Calculated properties

Formula; Symmetry; Theory; Volume [Å³/atom]; expt.
SnGeO₄; Cmmm, no. 65; SevenNet-0 (machine-learned potential); 11.1; -
GaAlAsP; I2₁2₁2₁, no. 24; GFN1-xTB (tight binding); 22.2; -
Si₄Ge₃C; P-43m, no. 215; GFN1-xTB (tight binding); 19.5; -
zinc-blende CdTe; F-43m; bond-order (force field); 34.1; volume = 34.01 Å³/atom (diffraction)
RbMg4LuSb4; P2/m; PBE; 30.1; -
CsTi2CP; P4mm; PBE; 25.1; -
otavite (cadmium(II) carbonate); R-3c, no. 167; PBEsol; 11.5; volume = 11.39 Å³/atom (diffraction)
C3Si5; Amm2; PET-MAD-S 1.6 (machine-learned potential); 12.4; -